Computed values

1. half-Heusler YPtSb: DFT (PBEsol) calculated smallest direct gap 0.422 eV [measured: band gap 0.16 eV (high-temperature resistivity)]